Computed values

With PET-OMat-S (machine-learned potential), we obtain for Ba<sub>2</sub>CrSbO<sub>6</sub> [Fm-3m] (biaxial ε<sub>∥</sub> = +0.75%, (111) plane) an energy relative to the unstrained cell of 1.430 meV/atom and a mean in-plane stress, positive in tension of 2.214 GPa.

With PBEsol+D3, we obtain for BaSrAl<sub>3</sub>GaO<sub>8</sub> [P3] (remark: doubtful: it includes the strain energy of another functional's geometry) an energy of formation of -2.97 eV/atom.

With DFT (PBEsol), we obtain for Ag<sub>2</sub>SiSe<sub>3</sub> [P2<sub>1</sub>/c] a mean electron mass of 0.13 m_e.

Calculations on ScCuCo<sub>2</sub>C [P4/mmm] with SevenNet-l3i5 (machine-learned potential) yield a volume of 11.4 Å³/atom.

With HSE06 hybrid DFT, we obtain for Ba<sub>2</sub>ScBiO<sub>6</sub> [R-3] (+2% (0001) biaxial strain, out-of-plane dimension fixed) a lowest optical phonon at the zone centre (negative if imaginary) of 34.76 cm⁻¹.

With r2SCAN meta-GGA, we obtain for InAlPAs [R3m] (biaxial ε<sub>∥</sub> = +1%, (0001) plane) a calculated smallest direct gap of 1.649 eV.

With DFT (PBEsol), we obtain for Sc2InAl3As6 [Pm] an energy of formation of -0.53 eV/atom.

Calculations on Lu<sub>2</sub>Si<sub>2</sub>O<sub>7</sub> (lutetium pyrosilicate) [Fd-3m] with HISS+SOC yield a calculated smallest direct gap of 8.095 eV. In experiments on Lu2Si2O7 (C2/m), the optical gap is 7.15 eV (10 K, exciton peak in synchrotron VUV luminescence excitation).

Calculations on Fr<sub>6</sub>Te<sub>2</sub>SeS [P3] with rMGGAC (remark: doubtful) yield a mean electron mass of 0.67 m_e.

With r²SCAN+rVV10, we obtain for Ta<sub>4</sub>NiAl [I422] (in the unit cell of Zr<sub>4</sub>NiAl) a density of states within about 0.2 eV of the Fermi level of 0.912 states/eV per atom.

With DFT (PBEsol), we obtain for ThCr2Si2-type LaNi<sub>2</sub>As<sub>2</sub> (biaxial ε<sub>∥</sub> = -0.75%, (001) plane) a volume of 16.6 Å³/atom.

With MACE-MPA-0 (machine-learned potential), we obtain for Mg<sub>4</sub>SnSiO<sub>8</sub> [I-4] a volume of 12.9 Å³/atom.

With PET-MAD-S 1.6 (machine-learned potential), we obtain for TiNb2Si2 [P4/mbm] an energy of formation of -0.80 eV/atom.

Calculations on Hg<sub>2</sub>Zn<sub>3</sub>Se<sub>4</sub>Te [R3m] with BEEF-vdW yield a volume of 28.3 Å³/atom.

Calculations on Ga<sub>3</sub>TeSe<sub>2</sub> [Cm] with HSE06+D3(BJ) yield an energy of formation of -0.56 eV/atom.

With PET-OMAD-S (machine-learned potential), we obtain for Ti<sub>4</sub>GaC<sub>2</sub>As [P-6m2] a volume of 13.1 Å³/atom.